Calculated properties

Task: estimate the PBE+D3(BJ) result for monoclinic indium monoselenide.
Answer: volume 26 Å^3/atom

Task: estimate the PBE result for ordered Si0.5Sn0.25Ge0.25 (space group Cm, No. 8).
Answer: volume 25 Å^3/atom

Task: estimate the PBE result for cubic spinel cadmium indate.
Answer: volume 15 Å^3/atom
In the lab, it shows a volume of 13.75 Å³/atom (diffraction).

Q: What does GFN1-xTB (tight binding) give for ordered AgCl0.6Br0.4 (space group Immm, No. 71)?
A: The volume is 23 Å^3/atom.

Task: estimate the r2SCAN result for α-GeTe (space group R3m).
Answer: volume 28 Å^3/atom
Measurements on GeTe (Fm-3m) find a volume of 26.81 Å³/atom (diffraction).

Task: estimate the PET-OMAD-S (machine-learned potential) result for lithium zinc nitride (space group F-43m, No. 216).
Answer: volume 10 Å^3/atom
As measured, it has a volume of 9.67 Å³/atom (diffraction).

Task: estimate the PBE result for TiZrN (space group Pmn2_1, No. 31).
Answer: volume 14 Å^3/atom

Q: What does MACE-MPA-0 (machine-learned potential) give for alpha-tungsten diphosphide?
A: The volume is 15 Å^3/atom.
As measured, it has a volume of 14.60 Å³/atom (diffraction).